Calculated properties

## Zn2STe (P3m1)
GW (G0W0 from HSE06) results
calculated band gap: 1.75 eV
measured: ZnS0.5Te0.5 (alloy): band gap = 2.36 eV

## MgAcGeBr (R-3m)
SevenNet-0+D3(BJ) (machine-learned potential) results
volume: 28.8 Å³ per atom

## ScInGa2N4 (R-3m), biaxially strained by +2.4% in the (0001) plane
sX-LDA results
calculated band gap: 2.11 eV

## Al2B4N5As (R3)
r2SCAN results
bulk modulus: 209 GPa

## NaLiSc2Te4 (I-4)
r2SCAN results
static dielectric constant: 7.7

## MgTiRuIr (F-43m)
TPSS results
density of states within about 0.2 eV of the Fermi level: 0.691 states/eV per atom
mean Fermi velocity: 4.453 10⁵ m/s

## CdZn5S4Se2 (P3m1), +3.38% shear deformation between [11-20] and [1-100]
PET-MAD-S 1.6 (machine-learned potential) results
remark: without LO-TO splitting
highest zone-center phonon: 334 cm⁻¹

## Ca3GeO (Imma), biaxially strained by +1.5% in the (001) plane
HSE03 results
calculated band gap: 0.46 eV
measured: unstrained Ca3GeO (Imma): band gap = 0.8 eV (powder, diffuse reflectance)

## Al3In2NAs4 (Imm2)
r²SCAN+rVV10 results
volume: 21.7 Å³ per atom

## KAgC2 (P4/mmm), biaxially strained by -2.25% in the (110) plane
r²SCAN+D3(BJ)-ATM results
volume: 22.5 Å³ per atom

## BaLaMnO4 (I4mm)
optB88-vdW results
remark: doubtful: it includes the strain energy of another functional's geometry
formation energy: -2.96 eV per atom

## Ca2AuCu3 (Cm), on the lattice of Ca2AuZn3
PBEsol results
density of states within about 0.2 eV of the Fermi level: 0.390 states/eV per atom
Drude plasma energy (mean over directions): 4.830 eV
resistivity times mean free path, ρλ (mean over directions): 15.09 10⁻¹⁶ Ω m²

## Sr3Sc2O6 (I4/mmm)
SevenNet-l3i5 (machine-learned potential) results
remark: without LO-TO splitting
highest zone-center phonon: 659 cm⁻¹

## BaZnAg2Ga (I4mm)
PET-OMAD-S (machine-learned potential) results
elastic constant C44: 19.00 GPa
highest zone-centre vibration of the computed cell: 169.7 cm⁻¹
energy of mixing from BaZn3Ga and BaAg3Ga in the I4mm structure: -18.91 meV/atom
Poisson's ratio (Hill average): 0.364
longitudinal speed of sound in a polycrystal: 3.258 km/s
transverse speed of sound in a polycrystal: 1.506 km/s

## InScAl3Sb5 (Imm2)
TM results
hole mass (harmonic mean over directions): 0.421 m_e

## CaMg6Y (P-6m2)
PET-OMat-S (machine-learned potential) results
bulk modulus: 34 GPa

## TiRu2 (P-6m2)
HSE06 results
remark: without LO-TO splitting
highest zone-center phonon: 287 cm⁻¹

## Sc2Ga2AlN5 (R3m)
PBEsol results
volume: 9.9 Å³ per atom

## Cs2SnPbSb2 (Pm)
HSE06 results
density: 5.440 g/cm³
mean distance to the nearest neighbour: 3.226 Å
mean distance from Sn to its 3 nearest neighbours: 2.944 Å
mean distance from Pb to its 3 nearest neighbours: 3.016 Å

## NaSrP (F-43m)
r2SCAN results
volume: 29.0 Å³ per atom

## Ti4CN2 (I4/mmm)
r²SCAN+SOC results
volume: 11.0 Å³ per atom

## Cd3IrAu2 (P4/mmm), lattice parameters set to Mg3IrAu2 values
r2SCAN results
resistivity times mean free path, ρλ (along c): 15.29 10⁻¹⁶ Ω m²

## Pb3HgSe2Te2 (P3m1)
AM05 results
volume: 39.6 Å³ per atom

## Be2CdHgTe4 (I-4)
MACE-MPA-0+D3(BJ) (machine-learned potential) results
volume: 27.8 Å³ per atom